First-principles data

monoclinic strontium cobalt tungstate
functional: r²SCAN+U
G-modulus: 65 GPa
modulus of elasticity in tension: 170 GPa

Ca2Mn2C3 in C2/m
functional: r2SCAN
G-modulus: 51 GPa
modulus of elasticity in tension: 130 GPa

cubic BiTlNa2 in Fm-3m
functional: r²SCAN+rVV10
G-modulus: 21 GPa
modulus of elasticity in tension: 50 GPa

monoclinic Ni3Fe2 in C2/m
functional: r2SCAN
G-modulus: 74 GPa
modulus of elasticity in tension: 198 GPa

orthorhombic Pt2Sc7Te2 in Imm2
functional: r²SCAN+rVV10
G-modulus: 39 GPa
modulus of elasticity in tension: 101 GPa

hexagonal Hf4CN3 in P63/mmc
functional: r2SCAN
G-modulus: 174 GPa
modulus of elasticity in tension: 429 GPa

tetragonal Ag8Rh in I4/mmm
functional: r2SCAN
G-modulus: 33 GPa
modulus of elasticity in tension: 89 GPa

brucite magnesium hydroxide in P-3m1
functional: r²SCAN+rVV10
G-modulus: 46 GPa
modulus of elasticity in tension: 109 GPa
measured: shear modulus = 35.8 GPa (Brillouin elastic constants)

SrMg5Bi4 in P-3m1
functional: r²SCAN+rVV10
G-modulus: 20 GPa
modulus of elasticity in tension: 51 GPa

L12 Ni3Mn
functional: r2SCAN
G-modulus: 100 GPa
modulus of elasticity in tension: 254 GPa

K2AuP in Cmcm
functional: r²SCAN+rVV10
G-modulus: 13 GPa
modulus of elasticity in tension: 34 GPa

tetragonal ordered MgTe0.25Se0.5S0.25 in P-4m2
functional: r2SCAN
G-modulus: 17 GPa
modulus of elasticity in tension: 45 GPa